Calculations on HfZrN2 (P-6m2) (+0.75% biaxial strain in the (10-10) plane) with vdW-DF-C09 yield a computed VBM–CBM gap of 0.0 eV. Calculations on cubic ordered AlSb₀.₂₅As₀.₇₅ (P-43m) (ε_[001] = +3%, uniaxial) with PBEsol yield a computed VBM–CBM gap of 0.6 eV. Calculations on tetragonal CrNb₂Hf₂N₅ (I4/mmm) (biaxial ε∥ = -2.4%, (001) plane) with PBE yield a computed VBM–CBM gap of 0.0 eV. With GFN1-xTB (tight binding), we obtain for orthorhombic B₂NP (Pmm2) (remark: doubtful) a computed VBM–CBM gap of 0.9 eV. With HSE06, we obtain for a 2D sheet of MnI₂ (with the lattice vectors of MgI₂) a computed VBM–CBM gap of 3.3 eV. With HSE06, we obtain for monoclinic InSbSeTe₂ (Cm) (with the lattice vectors of BiSbSeTe₂) (remark: doubtful: the step to a band edge, which was taken from another method's bands, may not hold here) a computed VBM–CBM gap of 0.3 eV. Calculations on a 2D sheet of BiSb₃Te₆ with LAK (remark: doubtful: the k-points may have missed a band edge, or a crossing of bands) yield a computed VBM–CBM gap of 1.0 eV. Calculations on CaHgAs (P63/mmc) with PBE yield a computed VBM–CBM gap of 0.0 eV. Calculations on trigonal ZnHg₂Pb₃Te₆ (P3m1) with HSE06 yield a computed VBM–CBM gap of 0.8 eV. With HSE06@PBE, we obtain for KTaO3 (Pnma) a computed VBM–CBM gap of 3.5 eV. In experiments on KTaO3 (Pm-3m), the band gap is 3.4 eV. With PBE, we obtain for orthorhombic Zr₂TiHfS₈ (C222) (biaxial ε∥ = -1.5%, (100) plane) (remark: doubtful: the gap is so narrow that the bands may be crossed or inverted) a computed VBM–CBM gap of 0.1 eV. With PBE+D3(BJ), we obtain for rhombohedral HgPbTe₂ (R3m) (biaxial ε∥ = +3.6%, (0001) plane) a computed VBM–CBM gap of 0.4 eV. With r²SCAN, we obtain for trigonal MoZrSe₃Te (P3m1) (biaxial ε∥ = -0.8%, (0001) plane) a computed VBM–CBM gap of 0.0 eV. With TPSS, we obtain for tetragonal Hf₂PbCaO₆ (P4/mmm) a computed VBM–CBM gap of 3.3 eV. With r²SCAN, we obtain for Y3InGa3AlN8 (Pm) a computed VBM–CBM gap of 1.4 eV. Calculations on Mo3ReS7Te (Cm) (+2.25% biaxial strain in the (100) plane, other dimensions held) with PBE+D3(BJ) yield a computed VBM–CBM gap of 0.0 eV. With r²SCAN+rVV10, we obtain for a 2D sheet of BP a computed VBM–CBM gap of 1.1 eV. With HSEsol, we obtain for rhombohedral SnTiBiLiO₆ (R3) (ε_[11-20] = +1.5%, uniaxial) a computed VBM–CBM gap of 3.5 eV. Calculations on tetragonal LiBSiO₄ (I-4) with GW (G₀W₀@PBEsol) yield a computed VBM–CBM gap of 9.4 eV. Calculations on trigonal Sn₄S₄Se₃Te (P3m1) with LDA yield a computed VBM–CBM gap of 0.0 eV. Calculations on orthorhombic AlGa₂Sb₃ (Imm2) (at 3 GPa) with PBE yield a computed VBM–CBM gap of 0.6 eV. With PBE, we obtain for LiBGeO4 (I-4) a computed VBM–CBM gap of 4.5 eV. With PBEsol, we obtain for rhombohedral ScBiO₃ (R3m) (with the lattice vectors of BiFeO₃) a computed VBM–CBM gap of 2.5 eV. Calculations on cubic BaTiO3 (Pm-3m) (-3.6% uniaxial strain along [111]) with PBE yield a computed VBM–CBM gap of 1.7 eV. Experimentally, unstrained BaTiO3 (Pm-3m) has a band gap of 3.41 eV (thermal gap from high-temperature equilibrium conductivity (above 600 C), conductivity minimum vs PO2). Calculations on rhombohedral BiPbSbSe₄ (R3m) with B3PW91 (remark: doubtful: the step to a band edge, which was taken from another method's bands, may not hold here) yield a computed VBM–CBM gap of 0.4 eV. With r²SCAN, we obtain for tetragonal HgMnBa₂S₄ (P4/mmm) (+4.5% [100]/[001] shear strain) a computed VBM–CBM gap of 0.0 eV. Calculations on monoclinic InKP₂S₇ (C2) (biaxial ε∥ = -2.25%, (001) plane) with LDA yield a computed VBM–CBM gap of 1.8 eV. Calculations on cubic KCdF3 (Pm-3m) with HSE06 yield a computed VBM–CBM gap of 5.1 eV. With PBE, we obtain for orthorhombic Co₅Fe₆V (Cmmm) (remark: doubtful) a computed VBM–CBM gap of 0.0 eV. Calculations on rhombohedral YbNaSe₂ (R-3m) with PBE (remark: doubtful; 4f levels left out) yield a computed VBM–CBM gap of 2.0 eV. When YbNaSe2 (R-3m) is measured, the optical gap is 1.9 eV (roughly, at an unstated temperature, by optical absorption). With B3PW91, we obtain for cubic Ag₂S (Fm-3m) (remark: doubtful: the run may have ended in a false, metastable or unconverged electronic or spin state) a computed VBM–CBM gap of 0.5 eV. Measurements on Ag2S (α) find a band gap of 0.9 eV (bulk, approximate). With r²SCAN, we obtain for CaMn2Si4O12 (C2) (remark: doubtful) a computed VBM–CBM gap of 0.9 eV.